| formula | symmetry | case | experiment | theory | remark | calculated bandgap [eV] |
|---|---|---|---|---|---|---|
| rock salt InAs | - | under uniaxial strain of -4.5% in the [110] direction, other dimensions fixed | unstrained InAs (cubic, F-43m): band gap = 0.36 eV (300 K) | DFT-PBEsol | - | 0.00 |
| BeCd3Te2Se2 | Cmm2 | - | - | DFT-HSE06 | - | 1.74 |
| ScPt2Zn3 | Cmmm, no. 65 | - | - | DFT-PBEsol | - | 0.00 |
| Zn2Hg2SSeTe2 | Fmm2, no. 42 | - | - | DFT-HSE06 | - | 0.66 |
| half-Heusler ZrNiGe | F-43m | +1.5% biaxial strain in the (001) plane | - | MS2 | - | 0.59 |
| löllingite (FeAs2) | - | under an applied pressure of 2 GPa | FeAs2 (marcasite, Pnnm) at ambient pressure: band gap = 0.2 eV (single crystal, electrical resistivity) | DFT-HSE06 | doubtful: the k-points may have missed a band edge, or a crossing of bands | 1.28 |
| Cd3Se2Te | P3m1, no. 156 | - | - | PBEsol+D3 | - | 0.23 |
| NbO2F | Cc | - | NbO2F (alloy, Pm-3m): band gap = 3.2 eV | DFT (LDA) | - | 2.29 |
| TiVMo6 | P4/mmm, no. 123 | - | - | HISS+SOC | - | 0.00 |
| AlBP2 | R3m, no. 160 | under an applied pressure of 2 GPa | - | DFT-HSE06 | - | 1.27 |
| Li3TaO4 | C2/m, no. 12 | +2% equibiaxial strain in (001) | unstrained Li3TaO4 (alloy, Fm-3m): band gap = 4.65 eV | DSH | - | 5.75 |
| MgO | Fm-3m | +2% uniaxial strain along [001], other dimensions held | unstrained MgO (Fm-3m): band gap = 7.8 eV | DFT-HSE06 | - | 6.34 |
| FeC2N2S2 | C2/m, no. 12 | uniaxial strain ε = +0.75% along [100] | unstrained FeC2N2S2 (C2/m): band gap = 3.2 eV (powder, diffuse reflectance) | r2SCAN+rVV10 | not the ground state | 0.35 |
| HfO2 | Pca21 | - | HfO2 (monoclinic, P21/c): band gap = 5.7 eV | r2SCAN+rVV10 | - | 4.88 |
| Ti2Ru | I4/mmm | - | - | r2SCAN+rVV10 | - | 0.00 |
| BaSrMg | F-43m | on the lattice of BaSrIn | - | HISS | - | 0.00 |
| FrKI2 | R-3m, no. 166 | - | - | DFT-r2SCAN | - | 4.17 |
| SrAgO2 | C2/m, no. 12 | uniaxial strain ε = +1.2% along [001] | - | DFT-PBEsol | - | 0.67 |
| Li2ThGeSe4 | P2/m, no. 10 | - | - | revTPSS | - | 1.05 |
| wurtzite BeSe | - | +1.5% [1-100]/[11-20] shear strain | unstrained BeSe (F-43m): band gap = 4.2 eV | GW (G0W0@r2SCAN) | - | 4.52 |
| LaGa3Al | I4mm, no. 107 | - | - | WC | - | 0.00 |
| Y2ScInN4 | Cmmm | -2% uniaxial strain along [010] | - | TASK | - | 1.73 |
| Hf2WTiSi4 | Pmm2, no. 25 | - | - | HSE12 | - | 0.00 |
| Sr2Al4Te5Se3 | P1, no. 1 | - | - | DFT-HSE06 | - | 2.61 |